DFT results

tetragonal As2BaNi2 (#139) was studied in DFT-r2SCAN, where its V/N equals 20.2 Å³/atom.
CN2Zr3 (#139) was studied in rev-vdW-DF2, where its V/N equals 12.3 Å³/atom.
Within PET-OMAD-S (machine-learned potential), L12 Ag3Mg is found to have a V/N of 16.9 Å³/atom. In the lab, Ag3Mg (Pm-3m) shows a volume of 17.34 Å³/atom (diffraction).
rhombohedral KNbO3 (#160) (under uniaxial strain of +1% in the [0001] direction) was studied in DFT-PBEsol, where its V/N equals 12.9 Å³/atom. Measurements on unstrained KNbO3 (P4mm) find a volume of 12.98 Å³/atom (diffraction).
the yttrium lead sulfide YPb3S4 (#221) was studied in DFT-PBEsol, where its V/N equals 24.6 Å³/atom.
zinc-blende SZn (#216) was studied in DFT-r2SCAN, where its V/N equals 19.5 Å³/atom. When it is measured, the volume is 19.84 Å³/atom (diffraction).
Within DFT-r2SCAN, the lutetium nickel silicide LuNi2Si2 (#139) is found to have a V/N of 14.3 Å³/atom.
Cu3Au-type Cu3Pt (external pressure of 6 GPa) was studied in PW91, where its V/N equals 12.5 Å³/atom.
rock-salt LaTe (#225) was studied in MACE-MPA-0 (machine-learned potential), where its V/N equals 34.1 Å³/atom. Experiment gives it a volume of 33.22 Å³/atom (diffraction).
zinc-blende ZnSe (F-43m) was studied in RPBE, where its V/N equals 24.7 Å³/atom. Experiment gives it a volume of 22.76 Å³/atom (diffraction).
the strontium silver silicide SrAg2Si2 (#139) was studied in DFT-PBEsol, where its V/N equals 19.6 Å³/atom. In experiments on SrAg2Si2 (I4/mmm), the volume is 20.11 Å³/atom (diffraction).
ZrTe (P-6m2) (+1.2% uniaxial strain along [0001]) was studied in DFT-PBE, where its V/N equals 24.2 Å³/atom. In experiments on unstrained ZrTe (P-6m2), the volume is 23.63 Å³/atom (diffraction).
the Ta-Co compound Ta2Co (#140) was studied in DFT-PBE, where its V/N equals 15.6 Å³/atom. Measurements on Ta2Co (I4/mcm) find a volume of 15.49 Å³/atom (diffraction).
Within DFT-PBEsol, the beryllium carbide Be2C (#225) (external pressure of 15 GPa) is found to have a V/N of 6.3 Å³/atom. When Be2C (Fm-3m) at ambient pressure is measured, the volume is 6.77 Å³/atom (diffraction).
Within DFT-PBEsol, rhombohedral AlLaO3 (#167) is found to have a V/N of 10.8 Å³/atom. As measured, AlLaO3 (R-3c) has a volume of 11.05 Å³/atom (diffraction).
Within DFT (LDA), nitratine (NaNO3) (R-3c) is found to have a V/N of 11.4 Å³/atom. When NaNO3 (R-3c) is measured, the volume is 12.69 Å³/atom (diffraction).
Within PET-MAD-S 1.6 (machine-learned potential), AsB3N2 (#119) ((001) biaxial strain, ε = -0.8%) is found to have a V/N of 8.0 Å³/atom.
gamma-CuTi was studied in DFT-PBEsol, where its V/N equals 13.8 Å³/atom. In the lab, CuTi (P4/nmm) shows a volume of 14.22 Å³/atom (diffraction).
Within DFT-r2SCAN, rutile-type O2Ru (under uniaxial strain of -0.5% in the [001] direction) is found to have a V/N of 10.4 Å³/atom. Experiment gives unstrained O2Ru (P42/mnm) a volume of 10.46 Å³/atom (diffraction).
Within DFT-PBE, W ((001) biaxial strain, ε = -1%) is found to have a V/N of 15.9 Å³/atom. In experiments on unstrained W (Im-3m), the volume is 15.85 Å³/atom (diffraction).
Ca3CdO4 (Pm-3m) was studied in DFT-PBEsol, where its V/N equals 13.4 Å³/atom.
Within DFT-PBEsol, BAlP2 (P-4m2) is found to have a V/N of 15.7 Å³/atom.
antifluorite Rb2Se (external pressure of 2 GPa) was studied in PET-OMat-S (machine-learned potential), where its V/N equals 39.9 Å³/atom. Measurements on Rb2Se (Fm-3m) at ambient pressure find a volume of 42.97 Å³/atom (diffraction).
Within GFN1-xTB (tight binding), CaF2-type NiSi2 is found to have a V/N of 15.0 Å³/atom. Experimentally, it has a volume of 13.17 Å³/atom (diffraction).